DFT results

Compound  Space group  Case  Method  Remark  Result  measured
HgPb2S2I2  C2/m  -  HSE06  -  unit cell dimension a 14.12 angstrom; unit cell dimension b 4.468 angstrom; cell length c 9.514 angstrom; density 6.482 g/cm³; nearest-neighbor distance averaged over all atoms 2.751 angstrom; angle between the a and c axes of the conventional cell 127.2 degrees  -
SnGe2Si5  Amm2  C-for-Sn substitution (C_Sn), 1 out of 4  r2SCAN  -  theoretical largest energy gap near the Fermi level 0.483 eV; theoretical E_LUMO − E_HOMO 0.483 eV  -
GaSe2  P-1  -  r2SCAN+D3(BJ)  -  cell volume per atom 25.7 A^3/atom  -
ZnPtSr  P-6m2  (11-20)-oriented surface, 6.5 Å slab  optB88-vdW  -  work function 3.55 eV  -
Cu4Sr4Sb3As  I4mm  -  PBEsol  -  DOS near E_F (about ±0.4 eV) 0.163 states/eV per atom; ΔH_mix relative to SrCuAs (P4/nmm) and SrCuSb (P4/nmm) 1.350 meV/atom  -
Al3MoSc2  R-3m  neutral missing Sc atom (v_Sc), pure-element reservoirs, 24-atom supercell  PBEsol  -  defect formation enthalpy ΔH_f 3.23 eV  -
In2ScY5N2  I4/mmm  -  vdW-DF3-opt2  doubtful: it includes the strain energy of another functional's geometry  ΔH_mix relative to Sc3InN (Pm-3m) and Y3InN (Pm-3m) 13.45 meV/atom  -
La2FeAlC  P4/mmm  -  HSE06  doubtful  C44 43.21 GPa; Poisson's ratio (Voigt–Reuss–Hill average) 0.257; longitudinal sound velocity v_l (polycrystalline) 4.807 km s⁻¹; shear sound speed (polycrystalline) 2.750 km s⁻¹; θ_D from elastic constants 321.0 K  -
SnPbS2  P3m1  neutral H in an interstitial position (H_i), supercell size: 36 atoms  rev-vdW-DF2  -  DOS near E_F (about ±0.4 eV) 0.179 states/eV per atom  -
Ba2CuGe3  Fmmm  -  HSE06  -  DOS near E_F (about ±0.4 eV) 0.214 states/eV per atom  -
Nb8As3P5  Cmm2  neutral Nb vacancy (site 3 of 5), 32-atom cell, from the pure elements  r2SCAN+SOC  doubtful: it includes the strain energy of another functional's geometry  defect formation enthalpy ΔH_f 4.74 eV  -
Bi2CuTi4  C2/c  -  LDA  -  DOS near E_F (about ±0.4 eV) 1.283 states/eV per atom  -
Mg2GeO4  Fd-3m  -  GAM  -  relative permittivity ε_r (electronic contribution, averaged over directions) 3.227; direction-averaged n(0) 1.796; Δn (n_e − n_o) 0.000  refractive index 1.769 (powder, at 589 nm, grain immersion in white light)
Au15Pt  P-6m2  neutral Pt on the Au site (Pt_Au) (site 5 of 5), supercell size: 32 atoms  r2SCAN  -  average outward displacement of the defect's nearest neighbors -0.019 angstrom; largest displacement of a host atom 0.047 angstrom  -
Mg2SeTe  R-3m  (11-20)-oriented surface, 8.0 Å slab  HSE06  -  theoretical electronic band gap 1.94 eV  -
Zn5Cd2MgO8  Pm  neutral missing O atom (v_O) (site 3 of 8), supercell size: 32 atoms  r2SCAN+D3(BJ)-ATM  -  theoretical largest energy gap near the Fermi level 1.453 eV; theoretical E_LUMO − E_HOMO 1.453 eV  -